Computed values

When SnGeS₂Se₂ (Pm, monoclinic) is calculated with PET-MAD-S 1.6+D3(BJ) (machine-learned potential), the volume is 22.8 Å³/atom.

We ran RPBE on a (100) slab of Au₃Bi (Pmmn, orthorhombic) (4.6 Å slab) (remark: doubtful: it includes the strain energy of another functional's geometry) and found that its surface energy is 0.46 J/m2.

We ran PBE on germanium on the bismuth site (GeBi) in Ca₃TiCBi₂ (P6̄m2, hexagonal) (1 out of 8) and found that its lattice constant a is 3.705 Å, its lattice constant c is 15.21 Å, its mean distance from the doped site to its 12 nearest neighbours is 3.457 Å and its change in volume per atom is -1.491 %.

When Zr₄MnAl₇ (Amm2, orthorhombic) is calculated with r2SCAN, the density of states within about 0.4 eV of the Fermi level is 0.558 states/eV per atom, the spin polarisation near the Fermi level is 3.44 % and the largest spin moment on one atom is 3.345 μB.

As measured, BaZn2P2 (I4/mmm) has a volume of 21.37 Å³/atom (diffraction). When BaZn2P2 (I4/mmm) is calculated with r2SCAN, the volume is 21.3 Å³/atom.

When a neutral single vacancy (VAl) (site 1 of 2) in dhcp aluminum (36-atom simulation cell, with respect to the elemental phases) is calculated with MEAM (force field), the formation energy is 0.65 eV.

When a (110) slab of CoCuAl₂ (P4/mmm, tetragonal) (10.2 Å slab) is calculated with vdW-DF-cx, the net magnetic moment is 0.10 μB/atom.

We ran r2SCAN on B substituting for Zn in Hg3Zn3Se3Te2S (P31m) (1 in 9) (remark: doubtful) and found that its substitution energy is 3.33 eV.

Measurements on WSi2 (I4/mmm) find a work function of 4.7 eV (300 K). We ran optB88-vdW on the (001) surface of tetragonal WSi2 (I4/mmm) (7.8 Å film) and found that its work function is 4.73 eV.

We ran PBEsol on titanium on the scandium site (TiSc) (site 1 of 2) in Sc₂InAlO₆ (R3, rhombohedral) (1 out of 8) and found that its lattice constant a is 5.227 Å, its lattice constant c is 13.97 Å, its mean distance from the doped site to its 6 nearest neighbours is 2.057 Å and its change in volume per atom is -0.455 %.

When the (11-20) surface of hexagonal diamond Si (P63/mmc) (11.5 Å film, hydrogen-capped) is calculated with PBEsol, the electron affinity is 3.55 eV.

When NbTiS4 (Pmn21) is calculated with GFN1-xTB (tight binding) (remark: doubtful: it relaxed to a cell whose proportions differ from the given one's by over 8%), the density of states within about 0.4 eV of the Fermi level is 1.231 states/eV per atom.

When a (112̄0) slab of In₃NPAs (P3m1, trigonal) (6.0 Å slab) is calculated with PBEsol, the electron affinity is 4.51 eV.

When H4MnO2BrCl (Cm) is calculated with LDA, the largest spin moment on one atom is 4.089 μB.

We ran PBEsol on a (001) slab of maslovite (PtBiTe) (13.5 Å slab) and found that its work function is 4.32 eV.

We ran HSE06@PBE on a (001) film of SiO₂ (silica) (roughly 7 Å in thickness, outermost O sites occupied by Se) and found that its electron affinity is 3.64 eV.

Measurements on In2O3 (Ia-3) find an electron affinity of 4.5 eV. When a (0001) slab of rh-indium oxide (7.4 Å slab) is calculated with PBE, the electron affinity is 5.01 eV.

When a sheet of Si₄H (Cl-terminated in place of the outermost H) is calculated with HSE06@PBE, the electron affinity is 4.55 eV.

We ran HSE06 on a (110) slab of zincblende titanium carbide (6.7 Å slab) and found that its calculated smallest direct gap is 1.233 eV.

When ordered Mo₀.₅W₀.₅O₃ (P4mm, tetragonal) is calculated with PBE, the formation energy is -2.06 eV/atom.

When the (10-10) surface of wurtzite InN (P63mc) (6.1 Å film) is calculated with r2SCAN, the mean distance to the nearest neighbour is 2.073 Å, the distance between the film's outermost nuclei is 4.127 Å and the shortest distance between two atoms is 2.049 Å.

We ran PBEsol on a (010) slab of InGaAlSb₃ (Imm2, orthorhombic) (6.7 Å slab) and found that its mean distance to the nearest neighbour is 2.698 Å, its distance between the film's outermost nuclei is 5.093 Å and its shortest distance between two atoms is 2.654 Å.

We ran r2SCAN on In₄AlPAs₄ (Imm2, orthorhombic) and found that its density is 5.088 g/cm³, its mean distance to the nearest neighbour is 2.545 Å, its lattice constant a is 4.217 Å, its lattice constant b is 21.20 Å, its lattice constant c is 5.965 Å and its mean distance from In to its 4 nearest neighbours is 2.623 Å.

When a (001) slab of In₂MoO₆ (P4₂/mnm, tetragonal) (19.3 Å slab) is calculated with PBEsol0, the calculated band gap is 3.09 eV.